| formula | space group | theory | K0 [GPa] | observed |
|---|---|---|---|---|
| MgSO4 | Cmcm, no. 63 | r2SCAN | 77 | bulk modulus = 64.11 GPa (neutron powder diffraction to 6.4 GPa at room temperature) |
| Nb2Ge | Pnnm, no. 58 | r2SCAN | 182 | - |
| Pb5Ti4O13 | Pmmn | r²SCAN+rVV10 | 71 | - |
| PdAu19Tl9PbAs4P16 | Pm, no. 6 | r2SCAN | 76 | - |
| Pt2Sc2O7 | C2/c, no. 15 | r2SCAN | 150 | - |
| Ni3Sn-type UPt3 | - | PBEsol | 226 | bulk modulus = 209 GPa |
| fluorite-type PbF2 | - | r2SCAN | 77 | bulk modulus = 63 GPa (cubic, 296 K, adiabatic) |
| Co2NiGa3 | P-3m1, no. 164 | r2SCAN | 177 | - |
| NaCaLa4Pt6As6 | R-3, no. 148 | PBEsol | 101 | - |
| Ba2LaReO6 | C2/m | r2SCAN | 132 | - |
| La2Po3 | R-3m, no. 166 | r2SCAN | 16 | - |
| Nb2S3 | P-6m2 | r2SCAN | 49 | - |
| AgPtF6 | P-1 | r2SCAN | 34 | - |
| V4Os | I4/m, no. 87 | r2SCAN | 242 | - |
| Ti7N9 | C2/m, no. 12 | r2SCAN | 236 | - |
| Nb2AsSe2 | P6_3/mmc, no. 194 | r2SCAN | 49 | - |
| Ga4Al5Sb9 | C2, no. 5 | r²SCAN+rVV10 | 57 | - |
| 4H-AlN | - | r2SCAN | 211 | AlN (wurtzite, P63mc): bulk modulus = 210 GPa (300 K) |
| FeNi2B | Pnma, no. 62 | r2SCAN | 225 | - |
| cation-ordered orthorhombic ZnTiN2 | - | r2SCAN | 171 | - |
| CuGaSi2O6 | C2/c, no. 15 | r2SCAN | 32 | - |
| ordered In1.75Ga0.25O3 | C2/c, no. 15 | r2SCAN | 172 | - |
| Ti2Si2PSe | P21/m | r2SCAN | 129 | - |
| YBi2Cu2O4 | I4/mmm | r²SCAN+rVV10 | 76 | - |